Calculated properties

When NiAlF6 in R-3 is calculated with r2SCAN+U, the density is 3.80 g/cm³.
When MnV4N5 in Cmcm is calculated with r2SCAN, the largest atomic moment is 3.15 μB, the magnetisation is 0.00 T, the size of the spin polarisation at Fermi level is 0.0 % and the lead of parallel spins over the best other order is -107 meV per magnetic atom.
When SnAu2Br8 in #12 is calculated with rev-vdW-DF2, the energy of formation is -0.3 eV per atom.
We ran r2SCAN+D4 on C3H7O3Br in P1 (no spin) and found that its energy of formation is -0.4 eV per atom.
When NiCu2GdO6 in #2 is calculated with r2SCAN (remark: the magnetic order is undecided), the largest atomic moment is 6.88 μB, the magnetisation is 0.00 T and the lead of parallel spins over the best other order is -4 meV per magnetic atom.
We ran r2SCAN on U2N2S in #164 and found that its energy of formation is -1.9 eV per atom.
When PaLi2As2 in #164 is calculated with r2SCAN, the volume is 21 Å³ per atom.
We ran r2SCAN on Zr5AgSb3 in P63/mcm and found that its density is 7.99 g/cm³, its energy above competing phases is -13 meV/atom, its cohesive energy is 5.04 eV/atom and its states at Fermi level is 0.49 per eV per atom.
When PdMn2O4 in #14 is calculated with r2SCAN+rVV10, the net moment is 0.0 μB per atom.
When W2NCl8 in P-1 is calculated with r2SCAN+U+rVV10 (remark: the magnetic order is undecided), the net moment is 0.1 μB per atom.
We ran a study of an altermagnet's splitting in HSE06 (with r2SCAN's k-mesh correction) on TcMnF6 in #102 (remark: from a coarse k-mesh) and found that its mean altermagnetic splitting in HSE06 is 0.022 eV.
When manganese(II) perrhenate in #8 is calculated with r2SCAN+U, the largest atomic moment is 4.10 μB, the magnetisation is 0.00 T and the lead of parallel spins over the best other order is -4 meV per magnetic atom.
When LaNiZn2 in Cmcm is calculated with PBE, the shear modulus is 27.4 GPa and the Young's modulus is 73 GPa.
When AgHgSI in Pmc21 is calculated with r2SCAN+rVV10, the energy of formation is -0.3 eV per atom.
We ran r2SCAN on silicon triboride in #65 and found that its net moment is 0.0 μB per atom.
When ordered Li3Sb0.5As0.5 in #187 is calculated with HSE06, the net moment is 0.0 μB per atom.
When Mg3PoSe2 in #9 is calculated with the RPA on the volume (on PBEsol's orbitals), the volume by the RPA is 28.88 Å³ per atom.
When Zn2V3LiB4 in #47 is calculated with r2SCAN, the density is 5.49 g/cm³, the energy above competing phases is 120 meV/atom, the cohesive energy is 4.88 eV/atom and the states at Fermi level is 0.42 per eV per atom.
When GaPtLu in #62 is calculated with r2SCAN, the energy of formation is -1.2 eV per atom.
When VMnSr2O6 in #225 is calculated with r2SCAN, the density is 5.67 g/cm³, the cohesive energy is 5.68 eV/atom and the states at Fermi level is 0.212 per eV per atom.
When BeCu2Mg2Si in #40 is calculated with r2SCAN, the volume is 13 Å³ per atom.
When RhMnTlSe3 in #160 is calculated with r2SCAN, the largest atomic moment is 4.15 μB, the magnetisation is 0.00 T and the lead of parallel spins over the best other order is -124 meV per magnetic atom.
When KAg2VS4 in I-42m is calculated with HSE06, the calculated band gap is 0.6 eV.
We ran r2SCAN on SnNiGd in #62 and found that its volume is 21 Å³ per atom. Experiment gives SnNiGd (Pnma) a volume of 20.76 Å³/atom (diffraction).
We ran HSE06 on Sn2Ti5S12 in #10 and found that its calculated least direct gap is 0.87 eV.
When Nb3Co3Sb4 in I-43d is calculated with r2SCAN+rVV10, the bulk modulus is 162 GPa.
When LiPO2F2 in C2/m is calculated with r2SCAN, the net moment is 0.0 μB per atom.
We ran r2SCAN+rVV10 on FeSb2Se4 in #12 and found that its energy of formation is -0.3 eV per atom.
When ordered Zr0.5Ti0.5I2 in #31 is calculated with r2SCAN+rVV10, the volume is 32 Å³ per atom.
When Cs2Ag2TiSe4 in P42/mcm is calculated with PBE, the volume is 32 Å³ per atom.
We ran r2SCAN+rVV10 on LaTl2NaF6 in #15 and found that its shear modulus is 13 GPa and its Young's modulus is 34 GPa.
When LaAu3Sb2 in P4/nmm is calculated with r2SCAN, the energy of formation is -0.6 eV per atom.